Simulation summary

According to r2SCAN, Ag1 Mn3 Ni4 O12 in R-3 has a highest spin magnetic moment among all atomic sites of 3.230 μ_B.
According to RPBE, SrCaTiMnO6 in Pmmm has a highest spin magnetic moment among all atomic sites of 2.595 μ_B.
According to PBEsol, a freestanding sheet of vanadium(IV) selenide (VSe2) has a highest spin magnetic moment among all atomic sites of 0.860 μ_B.
When BaMnO3 (P63cm) is measured, the ordered moment is 1.31 μB (for Mn, at 1.7 K, by neutron diffraction, on a powder). At the PBEsol level, 4H-barium manganese trioxide in P6_3/mmc (ε_biax = -1.5% in the (11-20) plane) (remark: not the ground state) shows a highest spin magnetic moment among all atomic sites of 2.368 μ_B, a strain energy E_s of 5.473 meV per atom and a ⟨σ_∥⟩ (tension positive) of -4.646 GPa.
At the PBE+U level, Cd4 Co6 Mo1 O16 in Fmm2 shows a highest spin magnetic moment among all atomic sites of 2.980 μ_B.
According to r2SCAN, ScAu2FeO4 in C2/m (+1% biaxial strain in the (001) plane, other dimensions held) has a highest spin magnetic moment among all atomic sites of 4.060 μ_B, a strain energy E_s of 2.062 meV per atom and a ⟨σ_∥⟩ (tension positive) of 2.864 GPa.
According to r2SCAN, Cs2KMn2F9 in P63/mmc has a highest spin magnetic moment among all atomic sites of 3.770 μ_B.
When LiCoPO4 (olivine, Pnma) is measured, the ordered moment is 3.35 μB (for Co). According to rev-vdW-DF2, lithium cobalt(II) phosphate (LiCoPO4) in R-3 has a highest spin magnetic moment among all atomic sites of 2.535 μ_B and an E − E(Pnma) of 46.11 meV per atom.